Benchmark for La3ZrSb5 (P63/mcm)

Debye temperature: calculated: r2SCAN+rVV10 246 K | measured: 233 K (calorimetric, relaxation calorimetry)